Simulation summary

formula, space group, case, functional, result, expt.
WMoSe4, -, 2D sheet, SCAN, theoretical minimum direct band gap 1.715 eV, -
ZrMoN2, P-3m1, -, MACE-MPA-0 (machine-learned potential), cell volume per atom 11.4 Å³/atom, -
Cu2CdSnO4, P-3m1, +3.6% biaxial strain in the (0001) plane, WC, magnetic moment 0.00 μ_B/atom, -
HfO2, P-3m1, under +1.8% shear between [11-20] and [0001], PBE+D3(BJ), theoretical minimum direct band gap 4.936 eV, "unstrained HfO2 (monoclinic, P21/c): smallest direct gap 5.61 eV (powder, 300 K, diffuse reflectance)"
KLiO, F-43m, -, WC, cell volume per atom 16.1 Å³/atom, -
L12 Pt3Zn, Pm-3m, -, AM05, cell volume per atom 14.4 Å³/atom, volume 14.75 Å³/atom (diffraction)
Ta2As3P, Cm, +2% axial strain along [001] at fixed cross-section, PET-OMat-S (machine-learned potential), strain energy per atom 5.369 meV per atom; uniaxial stress σ (positive in tension) 4.634 GPa, -
NbWS2Se2, P-6m2, -, GFN1-xTB (tight binding), lowest q = 0 optical phonon frequency ν_opt (minus sign if imaginary) 14.76 cm^-1, -
LuRbTe2, I4/mcm, -, HSE06@PBE, theoretical band gap 2.57 eV, -
Hf3Ti2N5, R-3m, +2% uniaxial strain along [0001], PBEsol, cell parameter a 3.098 Å; c-axis lattice parameter 38.48 Å; D_calc 10.92 g/cm³; mean distance to the closest neighbouring atom 2.187 Å; minimum distance from N to its nearest neighbors 2.159 Å; distance from N to its farthest first-shell neighbor 2.246 Å, -
CSi7, Amm2, "biaxially strained by +2.4% in the (100) plane, cell otherwise fixed", MEAM (force field), strain energy per atom 16.29 meV per atom; average in-plane stress (σxx + σyy)/2 (tensile > 0) 5.862 GPa, -
ZnSiN2, R-3m, -, PBE, theoretical band gap 2.14 eV, -
2H-ZnS, -, -, LDA (VWN), theoretical band gap 1.82 eV, "band gap 3.91 eV (2H, 2 K, gap at Gamma)"
EuPt3As, P4/nmm, -, PBE+U, cell parameter a 5.880 Å; c-axis lattice parameter 5.674 Å, -
Pb5STe4, I4/mmm, external pressure of 2 GPa, SCAN, electron effective mass m* 0.19 m_e, -
KMg2Ga, F-43m, -, PBEsol, formation energy per atom 0.18 eV/atom, -
BiCuSO, P4/nmm, -, LDA, electron effective mass m* 0.24 m_e, -
μ-Nb6Fe7, R-3m, (0001) in-plane biaxial strain of +1%, PBE, cell parameter a 4.916 Å; c-axis lattice parameter 26.42 Å; D_calc 8.546 g/cm³; mean distance to the closest neighbouring atom 2.559 Å; minimum distance from Fe to its nearest neighbors 2.431 Å; distance from Fe to its farthest first-shell neighbor 2.926 Å, -
wurtzite InSb, -, -, PET-OMat-S (machine-learned potential), lowest q = 0 optical phonon frequency ν_opt (minus sign if imaginary) 30.66 cm^-1, -
BaNbMnAs2, I-4m2, -, MS2, density of states within about 0.2 eV of the Fermi energy 0.438 states/eV per atom; spin polarization P close to the Fermi level -40.72 %; largest single-site spin moment (m_max) 3.121 Bohr magnetons, -
TaNb2VO10, Pm, external pressure of 12 GPa, HSE06, theoretical minimum direct band gap 3.468 eV, -
KAuS, Cmcm, -, PBEsol, cell volume per atom 26.9 Å³/atom, volume 26.89 Å³/atom (diffraction)
rock salt ZrN, -, (001) in-plane biaxial strain of +2%, vdW-DF-cx, cell volume per atom 12.3 Å³/atom, unstrained ZrN (Fm-3m): volume 11.99 Å³/atom (diffraction)
Li2CdGeO4, C2/m, -, PBE+D3(BJ), hole effective mass (harmonic mean over directions) 1.469 m_e, -